Calculated properties

Crystal, Symmetry, Case, Functional, Remark, Result, observed
KHCO3, P1, -, r²SCAN, without LO-TO splitting, highest Γ-point phonon frequency 3356 1/cm, -
AlSb2S4Cl, C2/m, -, HSE06, -, calculated electronic band gap 2.02 eV, -
BaB2S4, Cccm, temperature: 300, "Boltzmann equation in PET-MAD, on a structure that the potential relaxed and DFT didn't", -, "MLIP-BTE fraction of phonon thermal conductivity arising from intermode tunneling at 300 K 2 %; relative weight of the four-phonon channel in the scattering of phonons that carry heat, from MLIP-based Boltzmann transport at 300 K 4 %; Λ at κ_cum/κL = 0.5 (MLP-based phonon BTE, 300 K) 22.4 nm", -
NaGaS2, I4/mcm, -, r²SCAN, -, mass per unit volume 3.23 g/cm^3; energy above the convex hull of competing phases 39 meV per atom; E_coh per atom 3.55 eV per atom, -
SrIn4P, Cmcm, -, r²SCAN, -, solar-weighted absorptance of a planar surface 27 %; plasmonic quality factor −ε1/ε2 at 532 nm 0.62; optical reflectivity at a wavelength of 532 nm 73 %; luminous transmittance in daylight (10 nm film) 18 %; difference in %R between polarizations (λ = 532 nm) 7 points; intermediate principal plasma energy normalized to the largest 0.91, -
ZnSc2Te5, P3m1, "wavelength: 1550, thickness: 10", GGA-PBEsol, -, lowest plasma energy ħω_p over all polarisations 1.26 eV; intermediate principal plasma energy normalized to the largest 1; optical reflectivity at a wavelength of 1550 nm 69 %; plasmonic quality factor −ε1/ε2 at 1550 nm 0.71; CIELAB lightness 67; a* (redness/greenness) -1, -
NaTiF5, C2/c, -, r²SCAN, -, mass per unit volume 2.72 g/cm^3; E_coh per atom 4.97 eV per atom, -
BiI2Br, C2/m, -, perturbation theory for the dielectric response (r2SCAN), -, high-frequency relative permittivity used in polaron modelling 6.27, -
YPd2Bi, Fm-3m, -, r²SCAN, -, net magnetization 0.00 μB per atom, -
InGaS3, Cmc2_1, -, HSE06+D3, -, calculated electronic band gap 2.86 eV, InGaS3 (P61): band gap = 2.73 eV (imaging spectroscopic ellipsometry)
YCuS2, P3m1, -, r²SCAN, -, optical dielectric constant calculated with r2SCAN 7.72, -
LaPdSn3, I4mm, -, r2SCAN+rVV10, -, net magnetization 0.00 μB per atom, -